Calculated properties

With HSE, we obtain for Mg2AgF5 (Cmcm) (+1% biaxial strain in the (001) plane) a mean atomic volume of 12.8 Å³/atom.
Calculations on AlB2-type CrB2 (P6/mmm) with TPSS yield a density of states within about 0.2 eV of the Fermi energy of 0.671 states/eV per atom, a ⟨vF⟩ of 3.113 10⁵ m/s, a spin polarisation in the vicinity of the Fermi level of 45.30 % and a largest single-site spin moment (m_max) of 1.399 μB. In experiments on it, the ordered moment is 0.5 μB (for Cr, in a cycloidal order, by neutron scattering, on a very thin sample).
With MACE-MPA-0 (machine-learned potential), we obtain for Pd₅SnAs₂ (Immm, No. 71) a mean atomic volume of 17.5 Å³/atom.
With r²SCAN, we obtain for ScAg₂SbS₄ (P2/m, No. 10) a computed energy gap of 0.54 eV.
Calculations on Rb₃CrTe₄ (I4̄3m, No. 217) (-1% biaxial strain parallel to (001)) with r²SCAN yield a density of states within about 0.2 eV of the Fermi energy of 0.636 states/eV per atom, a spin polarisation in the vicinity of the Fermi level of 98.19 %, a largest single-site spin moment (m_max) of 2.392 μB, a total energy per atom referenced to zero strain of 0.647 meV atom⁻¹ and an avg. in-plane stress (+ = tension) of -0.267 GPa.
With r2SCAN+D3(BJ), we obtain for HfZr2TiTe8 (P2/m) an a-axis lattice constant of 6.798 Å, a lattice parameter b of 3.932 Å, a c-axis length of 13.37 Å, a calculated density of 6.645 g/cm^3, an average nearest-neighbor distance of 2.851 Å and a β (conventional cell) of 90.05 °.
With GGA-PBEsol, we obtain for Os5Ir (Amm2) a computed energy gap of 0.00 eV.
Calculations on Ga₅N₂Sb₃ (R3m, No. 160) with GGA-PBEsol yield a density of states within about 0.2 eV of the Fermi energy of 0.175 states/eV per atom.